We ran PBE+D3 on As substituting for S (next to 3 Ga) in InGaS2 in P-3m1 (25% As) (remark: doubtful) and found that its net μ<sub>spin</sub> per cell is 0.171 μB and its largest single-site spin moment (m<sub>max</sub>) is 0.041 μB.
We ran GGA-PBE on CaGaGeH in P3m1, no. 156 and found that its computed minimum vertical band gap is 0.807 eV.
We ran PET-MAD-S 1.6 (machine-learned potential) on GaBNSb in P3m1, no. 156 and found that its B<sub>0</sub> is 99 GPa.
We ran r²SCAN on an ultrathin sheet of CuScAsCl in R3m, no. 160 (2-layer) and found that its net magnetic moment μ is 0.17 μ_B/atom.
When an ultrathin sheet of alpha-germanium selenide in Pnma, no. 62 (number of layers: 1) is calculated with HSE06@PBE, the VBM depth below vacuum is 4.75 eV. Measurements on GeSe (orthorhombic layered, Pnma) find an ionisation energy of 5.48 eV (XPS).
We ran PET-OMAD-S (machine-learned potential) on Rb<sub>2</sub>SnBr<sub>3</sub>I<sub>3</sub> in Fmm2, no. 42 and found that its V/N is 37.9 A^3/atom.
When a sheet of PtNiO4 in C2/m (1 layer) is calculated with PBE+D3(BJ), the average nearest-neighbor distance is 1.928 Å, the thickness excluding van der Waals radii is 1.942 Å, the unit-cell edge length a is 2.990 Å and the b is 5.162 Å.
When the Al<sub>Si</sub> defect (site 2 of 6) in Si<sub>3</sub>CGe<sub>2</sub> in Cm, no. 8 (1/18 substitution) is calculated with GGA-PBE, the N(E) within ~0.4 eV of E<sub>F</sub> is 0.090 states/eV per atom.